DFT results

Compound, Space group, Case, lab value, Theory, Remark, Result
AgCu5Zn4 (110), #123, 6.2 Å thin film, -, PBEsol, "doubtful: the cells may differ in a second way, such as a distortion that only some of them made, so their differences needn't come from the stated change", electronic DOS in a window of about ±0.2 eV centered on the Fermi energy 0.316 states/eV per atom
Sr2Sb2Te, -, "(101) slab, thickness ≈ 12 Å, indices referred to the ordered cell", -, HSE06, doubtful, "calculated direct gap Eg,dir 0.406 eV"
calcium nickel nitride (CaNiN), #131, -, "a = 3.581, c = 7.01 Å (diffraction)", r²SCAN, -, unit cell dimension a 3.528 Å; cell parameter along the c axis 7.022 Å
alpha-lithium nitride, -, "O_N, 1/8 substitution", -, r²SCAN, -, unit cell dimension a 3.593 Å; cell parameter along the c axis 3.864 Å; average bond length at the dopant site (8 nearest neighbors) 2.083 Å